Ni2InSb (space group #31) (under +3.6% shear between [001] and [010]) was studied in PBEsol, where its calculated band gap equals 0.0 eV. ordered CdSe0.5Te0.5 (space group #156) (uniaxially strained by -3% along [1-100], zero transverse strain) was studied in AM05, where its calculated lowest direct band-gap energy E_dir equals 0.166 eV. Within HSE06@PBE, a free-standing 2D crystal of SnGeSeTe (in-plane uniaxial ε = +0.8%, ⊥ shortest lattice translation) (remark: doubtful) is found to have an E_vac − E_CBM of 3.1 eV. Within LAK, SrGa2H2 (space group #164) (remark: doubtful: it includes the strain energy of another functional's geometry) is found to have an E_f of -0.5 eV per atom. Within PBEsol, ordered Si0.5Ge0.5 (space group #8) is found to have a mean atomic volume of 21 Å3/atom. Within PBE+D3(BJ), CdCl2-type CdBr2 (space group #166) is found to have a lowest optical-branch frequency at the BZ center (negative for an imaginary mode) of 76.00 cm^-1, a relative permittivity ε_r (electronic contribution, averaged over directions) of 4.143, a directionally averaged long-wavelength refractive index of 2.035 and a birefringence Δn (n_e − n_o) of -0.172. As measured, CdBr2 (R-3m) has a refractive index of 1.866 (at 589 nm, least principal value). SnGe (space group P63/mmc) was studied in PBE, where its E_f equals 0.2 eV per atom. Within PBE0@PBE, In2GeSiO7 (space group #8) is found to have a calculated lowest direct band-gap energy E_dir of 4.768 eV. Within PET-OMAD-S (machine-learned potential), Cu3SiTe (space group #47) is found to have a lowest optical-branch frequency at the BZ center (negative for an imaginary mode) of -123.0 cm^-1. WZ InP was studied in GFN1-xTB (tight binding), where its mean atomic volume equals 27 Å3/atom. When InP (F-43m) is measured, the volume is 25.41 Å³/atom (diffraction). Within PBE, Hf5Mn2Bi (space group #140) is found to have a net magnetization of 0.1 Bohr magnetons per atom. Within r²SCAN, SnSe2 (space group #122) is found to have a harmonic mean of the directional hole effective masses of 0.561 mₑ.